Calculated properties

PBEsol run on GeSi3 (P3m1), at 0.5 GPa finished: lattice constant a = 3.864 Å, lattice constant c = 6.382 Å, density = 3.157 g/cm³, mean distance to the nearest neighbour = 2.366 Å, shortest distance from Si to its first shell of neighbours = 2.361 Å, longest distance from Si to its first shell of neighbours = 2.413 Å
PBE run on Lu2Si2O7 (C2/m, monoclinic), +3% biaxial strain in the (001) plane finished: lattice constant a = 6.966 Å, lattice constant b = 9.135 Å, lattice constant c = 4.625 Å, density = 6.002 g/cm³, mean distance to the nearest neighbour = 1.752 Å, shortest distance from Si to its first shell of neighbours = 1.647 Å; vs expt.: Lu2Si2O7 (C2/m): a = 6.762, b = 8.835, c = 4.711 Å (293 K, X-ray diffraction, on the paper's own axes); unstrained Lu2Si2O7 (thortveitite type, monoclinic, C2/m): density 6.23 g/cm³
PBEsol run on γ-Bi2Sn2O7 finished: lattice constant a = 10.63 Å, density = 8.490 g/cm³, mean distance to the nearest neighbour = 2.135 Å, shortest distance from O to its first shell of neighbours = 2.073 Å, longest distance from O to its first shell of neighbours = 2.301 Å
PBEsol run on Fe3Co7 (Amm2, orthorhombic), -2% biaxial strain in the (001) plane finished: lattice constant a = 3.963 Å, lattice constant b = 2.402 Å, lattice constant c = 21.61 Å, density = 9.366 g/cm³, mean distance to the nearest neighbour = 2.402 Å, shortest distance from Fe to its first shell of neighbours = 2.402 Å